Benchmark for K4GeO4 (P21/c)

Volume. Calculations give 18.47 Å³/atom with r2SCAN meta-GGA. Experiment gives 18.23 Å³/atom (diffraction).